Benchmark for C2H10As2N2O4 (C2/c)

Volume: calculated: r²SCAN+rVV10 9.64 Å³/atom | measured: 9.85 Å³/atom (100 K, diffraction); 9.94 Å³/atom (293 K, diffraction)